Calculated properties

| compound | symmetry | system | experimental value | method | remark | volume [Å³/atom] |
|---|---|---|---|---|---|---|
| HgScAlSe2Te2 | C2 | - | - | PBEsol | - | 29.9 |
| zincblende InN | - | - | InN (P63mc): volume = 15.39 Å³/atom (diffraction) | MS-PBEl | - | 15.9 |
| ClF₃Ge | Cmc2₁ | at 3 GPa | - | PET-MAD-S 1.6+D3(BJ) (machine-learned potential) | - | 15.5 |
| CoPbRhTi | F4̄3m | - | - | HSE06 | not the ground state | 15.7 |
| Al₂BiLaO₆ | P4/mmm | - | - | r2SCAN | - | 10.7 |
| CuHfInPt | F4̄3m | - | - | vdW-DF3-opt2 | - | 16.9 |
| Mo₆SiSn | P4/mmm | - | - | PBEsol | - | 15.4 |
| HfTa | Pm3̄m | (001)-plane biaxial strain: -2.25% | - | HSEsol | - | 19.9 |
| N₂ScY | R3̄m | - | - | LDA | - | 12.5 |
| Ni₃Ti | Pmmn | - | Ni3Ti (P63/mmc): volume = 11.67 Å³/atom (diffraction) | PBEsol | - | 11.3 |
| AgCuIn₃Ni₃ | Pmm2 | - | - | SevenNet-0 (machine-learned potential) | doubtful: it relaxed to a cell whose proportions differ from the given one's by over 8% | 16.3 |
| Co₄Ge₂Nb₃Si₂ | Immm | - | - | r2SCAN+rVV10 | - | 13.2 |